When orthorhombic Mg2CdS3 [Fdd2] is calculated with a hybrid's calculation of manganese's light (HSE06 ΔSCF on r2SCAN+U's structure, scaled to measurement), the luminescence energy of divalent manganese is 2.22 eV.

We ran r2SCAN meta-GGA on the (112) surface of Cu6Se3S [Cmm2] and found that its surface energy per unit area is 0.44 J m⁻².